Computed values

Crystal; Space group; Case; expt.; Method; Remark; Formation enthalpy [eV atom⁻¹]
Rh₉W₂Zn; P4/mmm; -; -; PET-OMAD-S (machine-learned potential); -; -0.27
NbW2MoS8; Pm; sheet, 1 layer; -; HSE06+D3(BJ); doubtful: it includes the strain energy of another functional's geometry; -0.93
Hf₃Sb₄Ta; R3; -; -; PET-OMat-S (machine-learned potential); -; -0.38
HfRuSi; Pnma; -; -; WC; doubtful: it includes the strain energy of another functional's geometry; -0.93
Mg2Cd3S3Se2; R3m; -; -; DFT (PBEsol); -; -0.90
Ca₃In₄Mg; P4/mmm; -; -; DFT (r2SCAN); -; -0.47
CdCu₂S₄Si; I-42m; -; -; DFT (PBEsol); -; -0.56
BIr₆ScY; F-43m; -; -; optB88-vdW; doubtful: it includes the strain energy of another functional's geometry; -0.71
ZnGa2Se4; Fd-3m; -; -; vdW-DF; -; -0.50
Al₃GaN₂P₂; P3m1; -; -; DFT (LDA); doubtful: it includes the strain energy of another functional's geometry; -0.64
BiScO3; R3c; -; -; SevenNet-0 (machine-learned potential); -; -2.42
Hf₂O₆Ti; P4₂/mnm; -; -; DFT (r2SCAN); -; -3.60
Ba₃Ga₂In₂O₁₀Sr; P1; -; -; rMS-RPBEl; doubtful: it includes the strain energy of another functional's geometry; -2.08
Ag₂Ca₄GaZn; R-3m; -; -; DFT (PBEsol); -; -0.30
Pt₂ScSrZn; I-4m2; -; -; DFT (PBEsol); -; -0.84
Sb₃Y₂Zr; I4/mmm; -; -; MACE-MPA-0 (machine-learned potential); -; -0.94
Hf4Mn2Ir4NiPtAl4; I-42m; -; -; SevenNet-0 (machine-learned potential); -; -0.85
In₆S₁₂SeTe₂; I4/m; -; -; PET-OMat-S (machine-learned potential); -; -0.36
As₂SbSn; R3m; -; -; DFT (r2SCAN); doubtful: it includes the strain energy of another functional's geometry; 0.07
rhombohedral potassium niobate; R3m; -; KNbO3 (orthorhombic perovskite, Amm2): formation enthalpy -1336 kJ/mol, or -2.769 eV/atom (powder, 298 K, oxide melt solution calorimetry with thermochemical cycle); SevenNet-0+D3(BJ) (machine-learned potential); -; -2.54
ZnGaNS; Pmc21; -; -; DFT (PBEsol); -; -0.52
AsFe₄La₂N₂P; Amm2; -; -; MACE-MPA-0 (machine-learned potential); -; -0.80
HSe₂Y; P2₁/m; -; -; DFT (LDA); doubtful: it includes the strain energy of another functional's geometry; -1.18
RuPtNi3Al5; P4mm; -; -; vdW-DF2; doubtful: it includes the strain energy of another functional's geometry; -0.67